Computed values

1. β-LiAl: GGA-PBEsol θD^el 581.3 K
2. GaAl2P3 (I-4m2), -0.8% uniaxial strain along [001]: LDA hole effective mass (harmonic mean over directions) 0.358 m_e, energy relative to the unstrained structure 0.354 meV atom⁻¹, tension-positive uniaxial stress -0.696 GPa
3. NiAs-type ScTe (P63/mmc), -2.4% uniaxial strain along [0001]: r²SCAN (remark: without LO-TO splitting) highest Γ-point phonon frequency 210 1/cm
4. Ti2InC (P63/mmc), -1% biaxial strain in the (0001) plane: GGA-PBEsol basal-plane resistivity due to electron-phonon scattering at 300 K 8.427 μΩ-cm, phonon-induced electrical resistivity in the c direction at 300 K 39.50 μΩ-cm, electron-phonon coupling constant λ 0.125, electronic mean free path ℓ at 300 K 18.69 nm; vs measured: unstrained Ti2InC (P63/mmc): resistivity 20 μΩ cm (polycrystal, 295 K), resistivity 20 μΩ cm (300 K)
5. B1 LuS, +0.75% biaxial strain in the (001) plane: GGA-PBEsol ρ 9.075 g/cm³, nearest-neighbor distance averaged over all atoms 2.650 Å, minimum first-shell distance around Lu 2.650 Å, distance from Lu to its farthest first-shell neighbor 2.673 Å, strain perpendicular to the (001) plane -0.137 %
6. C15 LuNi2: r²SCAN Poisson's ratio (Voigt–Reuss–Hill average) 0.318, vL (polycrystal) 4.438 km s⁻¹, aggregate shear-wave velocity VS 2.293 km s⁻¹, θD^el 314.9 K; vs measured: LuNi2 (F-43m): Debye temperature 278 K (polycrystal, calorimetric, Cp/T against T² below 4 K)
7. L12 LuPt3 (Pm-3m): LDA volume per atom 16 Å3/atom; vs measured: volume 16.33 Å³/atom (diffraction)
8. fcc Ti: r²SCAN electron-phonon coupling constant λ 1.121, electronic mean free path ℓ at 300 K 1.705 nm; vs measured: Ti (P63/mmc): electron–phonon coupling constant 0.38 (empirical, from tunnelling, Tc and specific heat)